crystal  space group  case  theory  remark  result  observed
ZrTa4C5  C2/m, monoclinic  neutral Ta-site vacancy (V_Ta) (site 1 of 2), 30-atom cell  PBE  -  average outward movement of the atoms coordinating the defect site 0.064 Å; maximum host-atom displacement Δr_max 0.114 Å  -
TaC  F-43m  (110) surface, 5.1 Å film  PBEsol  -  mean nearest-neighbor separation 2.030 Å; slab thickness between the outermost nuclei 3.583 Å; minimum nearest-neighbour distance 2.011 Å  -
BaIn4 (100) surface  I4/mmm, tetragonal  4.9 Å film  PBE  doubtful: it includes the strain energy of another functional's geometry  γ_surf 0.46 J m⁻²  -
ZrTiGe2Si2 (110) surface  F222, orthorhombic  6.5 Å film  PBEsol  -  DOS within ~0.2 eV of EF 0.500 states/eV per atom  -
Li4Zn4AsP3  P-43m, cubic  -  PBE  -  polycrystalline longitudinal sound velocity 5.681 km/s; polycrystalline shear wave velocity 3.519 km/s; θD from the mean sound velocity 455.7 K  -
CoAl6  I4/mmm  (100) surface, 4.2 Å film  optB88-vdW  -  vacuum work function 4.03 eV  -
Mo3VS6Te2  P3m1, trigonal  -  LDA  -  DOS within ~0.4 eV of EF 0.253 states/eV per atom; degree of spin polarisation around EF -16.80 %; maximum local spin moment 0.804 μB  -
AuPd3In  Cm, monoclinic  -  PBE  -  DOS within ~0.4 eV of EF 0.590 states/eV per atom  -
Ga4AlPAs4  Imm2, orthorhombic  -  PBEsol  -  directionally averaged hole effective mass (harmonic mean) 0.138 mₑ; Hill shear modulus 44.04 GPa; E_VRH 110.0 GPa; Hill-averaged Poisson ratio 0.249; Vickers hardness (empirical model) 6.650 GPa  -
Sn2RhVTe6  -  freestanding sheet  r2SCAN  -  net magnetization 0.20 μ_B/atom  -
half-Heusler LuNiSb  -  -  PBEsol  -  lattice constant a 6.184 Å  a = 6.219 Å (diffraction)
InAlN2  P3m1, trigonal  neutral N-site vacancy (V_N) (next to 1 Al and 3 In), under +1.6% of biaxial strain in the (0001) plane (on the ordered crystal's own axes), 36-atom cell  PBEsol  -  theoretical widest band gap in the vicinity of the Fermi level 1.749 eV; theoretical energy gap between occupied and unoccupied states 0.000 eV  Al0.5In0.5N (alloy, wurtzite, P63mc): optical gap 2.56 eV (film, sputtered on sapphire, degenerate n-type 10^20-10^21 cm-3, Burstein-Moss shifted)